First-principles data

brunogeierite (Fe$_{2}$GeO$_{4}$) by r2SCAN+U -> density ρ 5.50 g/cm³, E$_{hull}$ (compound itself excluded from the hull) -42 meV per atom; vs lab value: density 5.55 g/cm³ (spinel)
VRb$_{3}$O$_{4}$ (I$\bar{4}$3m) by r²SCAN -> density ρ 3.80 g/cm³, E$_{hull}$ (compound itself excluded from the hull) 86 meV per atom, cohesive energy 4.55 eV/atom
Ir5Sb3Te5Se2 (Cm) by a Pourbaix diagram (r2SCAN+rVV10, with tabulated energies of ions and oxides) -> highest energy above the Pourbaix hull at pH 13 for potentials from −0.7 to 0.7 V 0.70 eV/atom
MgYSi (P$\bar{6}$2m) by r²SCAN -> maximum on-site magnetic moment 0.25 Bohr magnetons, saturation magnetization 0.16 T, absolute spin polarisation at the Fermi level 6 %, energy advantage of parallel spin alignment over the best alternative arrangement 31 meV per magnetic atom
dolomite-type MnSnB$_{2}$O$_{6}$ by PBEsol+U+V -> PBEsol+U+V d-orbital weight at the VBM 18 %, mean U_LR 6.67 eV, average metal–ligand intersite Hubbard V from linear response 0.84 eV
Y2CoRuO6 (P21/c) by r2SCAN+U -> heat of formation -2.6 eV/atom
FeLiCs$_{2}$O$_{4}$ (I$\bar{4}$m2) by r²SCAN -> heat of formation -1.6 eV/atom
ThSc$_{2}$SrO$_{6}$ (Pmn2$_{1}$) by r²SCAN -> density ρ 6.35 g/cm³, cohesive energy 7.06 eV/atom